Comparing methods with experiment: lattice constant a

rock-salt LiCl: calculated: DFT (PBE) 5.145 Å; DFT (LDA) 4.964 Å; hybrid DFT (HSE06) 5.113 Å; B3LYP 5.177 Å; PBE0 5.113 Å; DFT (PBEsol) 5.063 Å; DFT (r2SCAN) 5.091 Å; MS2 5.086 Å | measured: 5.13 Å (rock-salt (B1), 298 K); 5.14 Å (298 K)
CsNaS (P4/nmm): calculated: DFT (PBEsol) 4.744 Å; DFT (PBE) 4.838 Å; hybrid DFT (HSE06) 4.812 Å | measured: 4.821 Å (diffraction)
defect chalcopyrite HgIn2Se4: calculated: SCAN 5.903 Å; DFT (PBEsol) 5.846 Å; HSE06+D3 5.801 Å; DFT (PBE) 6.015 Å; BLYP 6.198 Å; r2SCANh 5.933 Å; DFT (r2SCAN) 5.944 Å; hybrid DFT (HSE06) 5.952 Å | measured: 5.764 Å; 5.77 Å (tetragonal); 5.76 Å; 5.75 Å (defect chalcopyrite, 298 K)
PrCo4B4 (P42/n): calculated: DFT (PBE) 7.083 Å | measured: 7.085 Å (298 K)